In4PAs2Sb [No. 160], +1% biaxial strain in the (0001) plane | r2SCAN+D4 | computed electronic band gap 0.00 eV
SnGeSiN4 [No. 11], -3% biaxial strain in the (001) plane | HSE06@PBE | computed electronic band gap 3.33 eV
In6TeSe2S3 [No. 8], -3.6% uniaxial strain along [100], other dimensions held | HSE06@PBE | computed electronic band gap 1.27 eV
Sr3HfTi2O9 [P4/mmm], at 4 GPa | r2SCAN0 | computed electronic band gap 4.34 eV
In2PSb [No. 156], +1.5% uniaxial strain along [0001], other dimensions held | B3LYP (remark: doubtful: the k-mesh, or the interpolation on it, may be too coarse) | computed electronic band gap 0.53 eV
CrWN2 [No. 25], +2% uniaxial strain along [010] | PBEsol | computed electronic band gap 0.00 eV
CuGaPCl [I212121], -1% biaxial strain in the (100) plane | PBEsol | computed electronic band gap 0.75 eV
TaSn2ReS8 [No. 10] | rev-vdW-DF2 | computed electronic band gap 0.00 eV
BaS2 [No. 65] | GW (G₀W₀@PBE) | computed electronic band gap 2.33 eV; vs experiment: BaS2 (C2/c): band gap 2.72 eV (nanostructure, diffuse reflectance)
Hg6S2Se3Te [No. 156], -2% biaxial strain in the (0001) plane | HSE06 | computed electronic band gap 0.00 eV
AlSc2N3 [No. 164] | LDA | computed electronic band gap 0.19 eV
WMoSe4 [No. 187] | PBE | computed electronic band gap 0.89 eV; vs experiment: Mo0.5W0.5Se2 (monolayer, P63/mmc): optical gap 1.57 eV (monolayer, 300 K, photoluminescence)